Q: What does WC give for Ba4SrO5 (I4/m)?
A: The calculated direct gap Eg,dir is 2.015 eV.

Task: estimate the LC-ωPBE result for InGaZnO4 (R3m) (-1.5% uniaxial strain along [11-20]).
Answer: calculated band gap 8.45 eV
Measurements on unstrained InGaZnO4 (R-3m) find a band gap of 3.27 eV (powder, optical gap).

Q: What does EV93 give for Cd₂SbAsS₄Br₂ (Cm)?
A: The calculated band gap is 1.42 eV.

Task: estimate the r2SCAN result for BaAu₃Si (R3m).
Answer: electronic DOS in a window of about ±0.2 eV centered on the Fermi energy 0.296 states/eV per atom, Drude ħω_p (rms average over x, y and z) 4.769 eV, ħω_p,ab 4.692 eV, unscreened plasma frequency along c 4.920 eV, direction-averaged ρλ 18.88 10⁻¹⁶ Ω m² and ab-plane ρ × λ 19.45 10⁻¹⁶ Ω m²

Q: What does PBEsol give for LiZrRuSb (F4̄3m)?
A: The bulk elastic modulus is 147 GPa.

Task: estimate the PBEsol result for Ti₃Fe₂Ga₃ (P6̄2m).
Answer: bulk elastic modulus 152 GPa

Q: What does HSE06 give for PdCd₂ (P3̄m1)?
A: The frequency of the lowest Γ-point optical mode (negative values denote imaginary frequencies) is 65.18 cm⁻¹.

Q: What does r2SCAN give for CoNi₃Si₈ (Pm3̄m) (uniaxial [110] strain of -2.25%, laterally clamped)?
A: The avg. NN distance rNN is 2.286 angstrom, the minimum distance from Si to its nearest neighbors is 2.275 angstrom and the longest Si–X distance (X = first-shell neighbor) is 2.314 angstrom.

Task: estimate the PBEsol result for Y₃Fe₂Hg (P4/mmm) (remark: not the ground state; without LO-TO splitting).
Answer: highest optical phonon frequency at Γ 182 cm⁻¹

Q: What does HISS+SOC give for KRbCdSnCl₆ (R3)?
A: The Γ-point frequency of the computational cell's topmost phonon branch is 264.4 cm⁻¹.

Task: estimate the optB88-vdW result for In₂Ga₅P₃As₄ (R3m).
Answer: calculated band gap 0.39 eV

Task: estimate the RPA@r2SCAN result for Ti2Pt3 (C2/m).
Answer: E_f -0.93 eV atom⁻¹

Task: estimate the r2SCAN result for W₂TiB₂ (P4/mbm).
Answer: bulk resistivity at room temperature 14.2 uOhm cm

Q: What does HSE06 give for Li₂AgSn (F4̄3m)?
A: The calculated band gap is 0.00 eV.

Task: estimate the r2SCAN result for W₃SiGe₅ (C2).
Answer: Γ-point frequency of the computational cell's topmost phonon branch 352.6 cm⁻¹ and ΔH_mix relative to WSi₂ (P6222) and WGe₂ (P6222) 16.55 meV atom⁻¹

Q: What does PBEsol give for CaLa₂Zn₃ (P4/mmm)?
A: The ab-plane ρ × λ is 17.02 10⁻¹⁶ Ω m², the ρ × λ parallel to the c axis is 18.93 10⁻¹⁶ Ω m², the VRH Poisson's ratio is 0.265, the aggregate compressional wave velocity VP is 3.703 km/s, the polycrystalline transverse sound velocity is 2.095 km/s and the elastic-constant Debye temperature TD is 238.1 K.